{"formula": "FePd", "sg": "R-3m", "xc": "MACE-MPA-0 (machine-learned potential)", "volume [Å3/atom]": 14.1}
{"formula": "CuAlCl4", "sg": "P-42c", "xc": "PBEsol", "electron effective mass [m_0]": 0.40}
{"formula": "GaVC2", "sg": "P3m1", "xc": "PET-OMAD-S (machine-learned potential)", "volume [Å3/atom]": 11.9}
{"formula": "TaRuS4", "sg": "P21/c", "case": "under an applied pressure of 15 GPa", "xc": "r2SCAN", "length of lattice vector a [Å]": 5.799, "b [Å]": 5.626, "unit-cell edge length c [Å]": 5.683, "D_calc [g/cm³]": 7.349, "average nearest-neighbor distance ⟨dNN⟩ [Å]": 2.318, "minimum first-shell distance around Ta [Å]": 2.376}
{"formula": "PbSnSTe", "sg": "Pmmn", "xc": "PET-OMat-S (machine-learned potential)", "remark": "without LO-TO splitting", "highest Γ-point phonon frequency [1/cm]": 163}
{"formula": "Ga2NP", "sg": "P-4m2", "xc": "LDA", "calculated smallest valence-to-conduction band gap at the same k-point [eV]": 0.529}
{"formula": "rhombohedral BaTiO3", "sg": "R3m", "case": "uniaxially strained by +3% along [0001]", "xc": "PBEsol", "remark": "doubtful", "electron effective mass [m_0]": 1.22, "expt.": "unstrained BaTiO3 (phase not stated): electron mass 10 m_e (smallest effective mass, slightly oxygen-deficient)"}
{"formula": "SbTaSe4", "sg": "P-6m2", "case": "under biaxial strain of -3% in the (0001) plane", "xc": "LDA", "electronic density of states near the Fermi level (within about 0.2 eV) [states/eV per atom]": 0.660}
{"formula": "TiGeSi", "sg": "C2/c", "xc": "PBE", "electronic density of states near the Fermi level (within about 0.2 eV) [states/eV per atom]": 0.376}
{"formula": "rutile SnO2", "sg": "P42/mnm", "case": "+1.5% biaxial strain in the (001) plane, other dimensions held", "xc": "PBE", "remark": "without LO-TO splitting", "highest Γ-point phonon frequency [1/cm]": 672, "expt.": "unstrained SnO2 (rutile (cassiterite), P42/mnm): highest zone-centre phonon 773 cm⁻¹ (Raman)"}
{"formula": "Ba3ZrSn2O9", "sg": "Cmmm", "case": "biaxially strained by -2.25% in the (001) plane, cell otherwise fixed", "xc": "PBE", "remark": "doubtful", "hole conductivity effective mass (directional harmonic mean) [m_0]": 1.082, "strain energy Es [meV per atom]": 18.07}
{"formula": "BaMnSO2", "sg": "P4/mmm", "xc": "r2SCAN", "remark": "doubtful: the average over energy may be far from the value at the Fermi level itself, and can even change the other way", "electronic density of states near the Fermi level (within about 0.4 eV) [states/eV per atom]": 0.282}
{"formula": "BaWO4", "sg": "I41/a", "case": "under an applied pressure of 6 GPa", "xc": "r2SCAN", "electron effective mass [m_0]": 1.69}
{"formula": "GaB5N5P", "sg": "P3m1", "case": "under biaxial strain of -1.2% in the (0001) plane", "xc": "GFN1-xTB (tight binding)", "remark": "doubtful: it relaxed to a cell whose proportions differ from the given one's by over 8%", "volume [Å3/atom]": 8.0}
{"formula": "NbMoSe4", "sg": "Cm", "xc": "rev-vdW-DF2", "heat of formation [eV per atom]": -0.75}
{"formula": "AlSbNP", "sg": "P3m1", "xc": "PBE+D3(BJ)", "heat of formation [eV per atom]": -0.17}
{"formula": "Zn5Se2Te3", "sg": "I-4m2", "xc": "RPBE", "volume [Å3/atom]": 29.1}
{"formula": "CdHgPCl", "sg": "Pmm2", "case": "under biaxial strain of +1.2% in the (010) plane", "xc": "PBE", "strain energy Es [meV per atom]": 1.040, "mean in-plane stress (negative in compression) [GPa]": 0.610}
{"formula": "PbSiF6", "sg": "R-3", "case": "-0.5% biaxial strain in the (10-10) plane", "xc": "SevenNet-0 (machine-learned potential)", "volume [Å3/atom]": 15.6}
{"formula": "ZrTiS2Se2", "sg": "P3m1", "case": "under biaxial strain of -1.5% in the (0001) plane", "xc": "PBE+D3(BJ)", "length of lattice vector a [Å]": 3.506, "unit-cell edge length c [Å]": 11.65, "D_calc [g/cm³]": 4.836, "average nearest-neighbor distance ⟨dNN⟩ [Å]": 2.517, "minimum first-shell distance around Zr [Å]": 2.516, "first-shell Zr bond distance (max.) [Å]": 2.660}
{"formula": "AlBNP", "sg": "P3m1", "xc": "PBE+D3", "volume [Å3/atom]": 11.4}
{"formula": "PtAu", "sg": "P-6m2", "case": "under biaxial strain of +2.25% in the (0001) plane", "xc": "r2SCAN", "Fermi-surface average of vF [10⁵ m/s]": 7.099, "mean in-plane stress (negative in compression) [GPa]": 6.194}
{"formula": "ScAlN2", "sg": "P4/mmm", "case": "under biaxial strain of +2% in the (110) plane", "xc": "GW (G0W0 from PBE)", "calculated smallest valence-to-conduction band gap at the same k-point [eV]": 1.725}
{"formula": "Ga4Te2SeS", "sg": "P3m1", "xc": "optB86b-vdW", "calculated energy band gap [eV]": 0.25}
{"formula": "PbMg2Se3", "sg": "P-3m1", "xc": "PET-OMat-S (machine-learned potential)", "volume [Å3/atom]": 23.8}
{"formula": "ZrTi3Si2Ge2", "sg": "Pm", "case": "under biaxial strain of +0.8% in the (010) plane", "xc": "PBE", "electronic density of states near the Fermi level (within about 0.2 eV) [states/eV per atom]": 0.445, "strain energy Es [meV per atom]": 1.549, "mean in-plane stress (negative in compression) [GPa]": 1.912}
{"formula": "NbMo3N4", "sg": "C2/m", "case": "under biaxial strain of +1% in the (010) plane", "xc": "PBE", "length of lattice vector a [Å]": 12.62, "b [Å]": 2.856, "unit-cell edge length c [Å]": 10.08, "D_calc [g/cm³]": 8.718, "average nearest-neighbor distance ⟨dNN⟩ [Å]": 2.186, "minimum first-shell distance around Mo [Å]": 2.177}
{"formula": "ZrCl4", "sg": "P2/c", "case": "-3% [100] uniaxial strain, lateral dimensions fixed", "xc": "LDA", "calculated smallest valence-to-conduction band gap at the same k-point [eV]": 3.444}
{"formula": "BaCaTi2O6", "sg": "Pmm2", "xc": "GW (G0W0 from PBE)", "calculated energy band gap [eV]": 3.54}
{"formula": "SrTiO3", "sg": "Amm2", "xc": "HSE06", "calculated smallest valence-to-conduction band gap at the same k-point [eV]": 4.033, "expt.": "SrTiO3 (cubic perovskite, Pm-3m): smallest direct gap 3.77 eV (single crystal, 300 K, spectroscopic ellipsometry)"}
{"formula": "VW3", "sg": "Cmmm", "xc": "r2SCAN", "first-shell W bond distance (max.) [Å]": 3.166}
{"formula": "SnGeSi4O12", "sg": "C2", "case": "under an applied pressure of 8 GPa", "xc": "PBEsol", "calculated smallest valence-to-conduction band gap at the same k-point [eV]": 3.899}